Calculated properties

| compound | symmetry | case | measured | method | volume per atom [Å3/atom] |
|---|---|---|---|---|---|
| ZnCo<sub>2</sub>Ge | Cmmm, No. 65 | - | - | HSE | 11.5 |
| NbHfC<sub>2</sub> | P4/mmm, No. 123 | - | - | PET-OMAD-S (machine-learned potential) | 11.6 |
| Ag<sub>2</sub>Ba<sub>2</sub>AsP | P-6m2, No. 187 | - | - | PET-OMat-S (machine-learned potential) | 27.6 |
| L12 TiIr3 | Pm-3m | at 10 GPa | TiIr3 (Pm-3m) at ambient pressure: volume 14.36 Å³/atom (diffraction) | r²SCAN | 13.9 |
| Sn<sub>4</sub>S<sub>6</sub>TeSe | Pm, No. 6 | - | - | r2SCAN+D3(BJ) | 24.9 |
| Ni<sub>3</sub>CoSi<sub>8</sub> | Pm-3m, No. 221 | -0.75% uniaxial strain along [110] | - | GGA-PBEsol | 12.8 |
| Ag<sub>2</sub>MgSiS<sub>4</sub> | I-42m, No. 121 | - | - | SevenNet-l3i5 (machine-learned potential) | 22.2 |
| GaNaSTe | Cc, No. 9 | - | - | r²SCAN | 27.7 |
| LiCd2InTe3Se | Cm | - | - | r²SCAN | 32.5 |
| CdCaF<sub>4</sub> | P4/mmm, No. 123 | 1 + 1 superlattice | - | r²SCAN | 13.2 |
| TiZrPb<sub>2</sub>O<sub>6</sub> | Cm, No. 8 | -4.5% biaxial strain in the (010) plane | - | LDA | 12.4 |
| SrTaNO2 | I4cm | - | - | PBEsol+U | 13.0 |